Calculated properties

| Compound | Symmetry | System | Functional | Mean atomic volume [Å³ per atom] | experiment |
|---|---|---|---|---|---|
| zinc-blende InN | - | at 5 GPa | MACE-MPA-0 (machine-learned potential) | 15.6 | InN (P63mc) at ambient pressure: volume 15.39 Å³/atom (diffraction) |
| orthorhombic Xe | Fmmm | - | HSE06+D3 | 78.6 | - |